DFT results

## orthorhombic GaAlAsSb [Pmm2, No. 25]
PET-OMat-S (machine-learned potential) results
Voigt–Reuss–Hill shear modulus: 33.08 GPa
VRH-averaged elastic modulus E: 82.23 GPa

## monoclinic SnPtS4 [P2/m, No. 10], atomically thin sheet, 3 monolayers
PBE+D3(BJ) results
mean nearest-neighbour distance: 2.427 angstrom
vertical distance between the top and bottom atoms: 13.50 angstrom
average interlayer distance d: 5.342 angstrom

## beta-GaS [P63/mmc, No. 194]
vdW-DF2 results
atomic volume: 24.8 Å3/atom
experiment: volume = 21.57 Å³/atom (diffraction)

## Ta2O5 [Pmmn], (010) surface, 6.5 Å film
GGA-PBEsol results
theoretical minimum direct band gap: 2.911 eV
experiment: bulk Ta2O5 (Amm2): band gap = 4.0 eV (powder, diffuse reflectance)

## MgZn5GaAl3O12 [Cm]
MACE-MPA-0 (machine-learned potential) results
atomic volume: 11.1 Å3/atom

## WVSe3S, atomically thin sheet
PET-OMat-S (machine-learned potential) results
E_mix (reference: WVS4 and WVSe4 sheets of the same type): 0.822 meV atom⁻¹

## orthorhombic ScGaN2 [Pmn21, No. 31], (100) surface plane, film thickness 5.0 Å
GGA-PBEsol results
E_surf: 1.58 J/m²

## sanmartinite (ZnWO4)
HSE06@PBE results
theoretical maximum gap around the Fermi energy: 4.778 eV
theoretical energy separation between the highest filled and lowest empty states: 4.778 eV

## In4Ga2Se3S3, atomically thin sheet
RPBE results
remark: doubtful
valence band maximum below the vacuum level: 5.91 eV

## monoclinic W2MoSi3Ge3 [C2, No. 5]
GGA-PBEsol results
atomic volume: 14.1 Å3/atom

## β-BiI [C2/m, No. 12], Br_I (site 1 of 2), substitution level 1/12
HSEsol results
theoretical maximum gap around the Fermi energy: 0.935 eV
theoretical energy separation between the highest filled and lowest empty states: 0.935 eV
experiment: BiI (C2/m): band gap = 0.14 eV (ARPES on cleaved)

## thortveitite (Sc2Si2O7) [C2/m], neutral Sc-on-Si antisite, 33-atom cell
r2SCAN+rVV10 results
theoretical maximum gap around the Fermi energy: 4.871 eV
theoretical energy separation between the highest filled and lowest empty states: 0.056 eV

## Hf4Zr4C3N5 [P1], neutral C vacancy (next to 3 Hf and 3 Zr), 32-atom cell, from the pure elements
MACE-MPA-0 (machine-learned potential) results
energy of formation: 1.92 eV

## rhombohedral FeAl2B6 [R-3m, No. 166], Ge_Al, Ge doping level: 12.5%
LDA results
D(E) averaged from about 0.4 eV below to about 0.4 eV above EF: 0.257 states/eV per atom
DOS spin polarization near EF: 19.25 %
total magnetic moment per cell: 6.866 μ_B
highest spin moment of any atom: 1.585 μ_B

## tetragonal LaRh2B2C [I4/mmm, No. 139]
GGA-PBEsol results
lattice parameter a: 3.852 angstrom
unit-cell parameter c: 10.27 angstrom
calculated density: 8.245 g/cm³
mean nearest-neighbour distance: 1.939 angstrom
shortest interatomic distance: 1.503 angstrom
experiment: a = 3.896, c = 10.247 Å (polycrystal, powder X-ray diffraction)

## In4Se3S [P3m1], neutral S vacancy, 32-atom cell, from the pure elements
PBE+D4 results
remark: doubtful: it includes the strain energy of another functional's geometry
energy of formation: 2.56 eV